Simulation summary

Within r2SCAN+U, SrNi2O4 in #11 is found to have a volume of 12.1 Å³ per atom.
GeW2O7 in P-1 was studied in r²SCAN, where its net magnetic moment equals 0.00 μB per atom.
Within r²SCAN, VCoP2 in #164 (spin polarisation off) is found to have a density of 5.67 g/cm³, a cohesive energy of 4.71 eV/atom and a states at Fermi level of 0.60 per eV per atom.
Within r²SCAN, L12 Ni3Sn in Pm-3m is found to have a density of 9.76 g/cm³, an energy above competing phases of 6 meV/atom, a cohesive energy of 4.43 eV/atom and a states at Fermi level of 0.53 per eV per atom.
Within r2SCAN+rVV10, Ag2CoGe2Te5 in Cm is found to have a formation energy of -0.08 eV per atom.
Within r2SCAN+U, CuNiHfO4 in #1 is found to have a net magnetic moment of 0.00 μB per atom.
Within r²SCAN, SrBeSi5 in #36 is found to have a density of 2.98 g/cm³, an energy above competing phases of 98 meV/atom, a cohesive energy of 4.23 eV/atom and a states at Fermi level of 0.05 per eV per atom.
inverse spinel nickel aluminate in #91 (plane: (0 0 1), along: 1 1 0) was studied in r²SCAN, where its ideal shear strength equals 31.5 GPa and its shear strain at the peak stress equals 24 %.
Within r²SCAN, the (112) facet of MnFe3PdB4 in #105 is found to have a surface energy of 1.99 J/m².
Within HSE06, tavorite vanadium fluorophosphate is found to have a Young's modulus in HSE06 of 139 GPa, a shear modulus in HSE06 of 57 GPa, a bulk modulus in HSE06 of 82 GPa and a Young's modulus over density of 41.7 GPa cm³/g.
Within r2SCAN+rVV10, InSb2Se3 in #164 (remark: without spin-orbit coupling) is found to have a calculated band gap of 0.00 eV.
Within HSE06, MoP2S2 in #164 is found to have a calculated least direct gap of 1.98 eV.
Within r2SCAN+U, CoPd2ZrO6 in #2 is found to have a density of 6.68 g/cm³ and an energy above competing phases of 48 meV/atom.
Within r²SCAN, ScZn2Ga in #123 is found to have a formation energy of -0.40 eV per atom.
Within r²SCAN, ZrTi2N3 in #71 is found to have a net magnetic moment of 0.00 μB per atom.
CoAgSnGe2 in #59 (spin polarisation off) was studied in r²SCAN, where its volume equals 17.6 Å³ per atom.
ScInSe3 in #11 was studied in r2SCAN+rVV10, where its volume equals 26.1 Å³ per atom.
Within r²SCAN, the (001) surface of Y3Rh2Sb3 in Cmcm is found to have a work function of 4.54 eV.
Within r2SCAN+rVV10, Ge3Sb16Se30 in #156 is found to have a formation energy of -0.20 eV per atom.
Within r2SCAN+rVV10, IrMo3Te5 in #1 is found to have a density of 7.44 g/cm³, an energy above competing phases of 97 meV/atom, a cohesive energy of 4.45 eV/atom and a states at Fermi level of 0.36 per eV per atom.
Nb3V2Te4 in #12 (double counting: fixed, bands: r2scan, kelvin: 600) was studied in r2SCAN+DMFT at 600 K with a fixed double counting, paramagnetic, where its paramagnet's gap by DMFT equals 0.0 eV.
Experimentally, Ag2Se (P212121) has a formation enthalpy of -42.72 kJ/mol, or -0.1476 eV/atom (powder, 298.15 K, EMF of solid-state galvanic cells). Ag2Se in P4/nmm was studied in HSE06, where its formation energy equals -0.18 eV per atom.
NaMgScTe3 in #160 was studied in r2SCAN+rVV10, where its density equals 4.68 g/cm³ and its cohesive energy equals 3.69 eV/atom.
Within r2SCAN+rVV10, Pb2TiO4 in #135 is found to have a volume of 15.9 Å³ per atom.